Q: What does r2SCAN meta-GGA give for MoOsZn4 [F-43m]?
A: The volume is 13 Å³/atom.

Q: What does r²SCAN+rVV10 give for Hg3S2Se [Cc]?
A: The volume is 27 Å³/atom.

Q: What does r2SCAN meta-GGA give for double perovskite Ba2YSbO6 [Fm-3m]?
A: The volume is 15 Å³/atom.

Task: estimate the r²SCAN+rVV10 result for BS2Tl [R-3m].
Answer: volume 20 Å³/atom
Experimentally, it has a volume of 20.49 Å³/atom (diffraction).

Q: What does r2SCAN meta-GGA give for Na5O4Y [Pbca]?
A: The volume is 16 Å³/atom.

Q: What does r2SCAN meta-GGA give for Bi (elemental bismuth) [Fm-3m] (spin polarisation off)?
A: The volume is 31 Å³/atom.
In the lab, Bi (R-3m) shows a volume of 35.07 Å³/atom (78 K, diffraction).

Q: What does r²SCAN+rVV10 give for Sr2Pd2Bi3 [Cmcm]?
A: The volume is 28 Å³/atom.

Q: What does r²SCAN+rVV10 give for AgGa3P2Te2 [P-4m2]?
A: The volume is 25 Å³/atom.

Task: estimate the r2SCAN meta-GGA result for HoNbO4 [C2/c].
Answer: volume 12 Å³/atom

Q: What does r²SCAN+U+rVV10 give for Mn2O5Sr2 [Pbam]?
A: The volume is 12 Å³/atom.
Experimentally, Mn2O5Sr2 (Pbam) has a volume of 12.58 Å³/atom (diffraction).

Task: estimate the r2SCAN meta-GGA result for O11Sb4Ta2 [P-1].
Answer: volume 15 Å³/atom

Task: estimate the r2SCAN meta-GGA result for Nd2Co2Ga [Immm].
Answer: volume 20 Å³/atom

Q: What does r2SCAN meta-GGA give for Sc3Tc [P6_3/mmc]?
A: The volume is 20 Å³/atom.

Q: What does r²SCAN+U+rVV10 give for alpha-CoV2O6 [C2/m]?
A: The volume is 11 Å³/atom.
Experiment gives CoV2O6 (C2) a volume of 11.12 Å³/atom (diffraction).

Q: What does DFT (PBEsol) give for GaIr2Y2 [Immm]?
A: The volume is 20 Å³/atom.

Q: What does r²SCAN+rVV10 give for HgSe2Y3 [P-3m1]?
A: The volume is 25 Å³/atom.

Task: estimate the HSE06 hybrid DFT result for Al4CdO7 [C2/c].
Answer: volume 12 Å³/atom

Task: estimate the r²SCAN+rVV10 result for Mg6YZr [P4/mmm].
Answer: volume 24 Å³/atom

Q: What does r2SCAN meta-GGA give for InGa3As4 [I-42m]?
A: The volume is 24 Å³/atom.

Task: estimate the r²SCAN+rVV10 result for AgBaGdTe3 [Cmcm].
Answer: volume 32 Å³/atom

Q: What does r²SCAN+rVV10 give for AsCuSnTe [R3m]?
A: The volume is 27 Å³/atom.

Task: estimate the HSE06 hybrid DFT result for LiMg2AlSe4 [I-42m].
Answer: volume 25 Å³/atom

Task: estimate the r²SCAN+U result for Cu28La3O48Y [Fm-3].
Answer: volume 10 Å³/atom

Task: estimate the r2SCAN meta-GGA result for FeO3Sc [Pnma].
Answer: volume 10 Å³/atom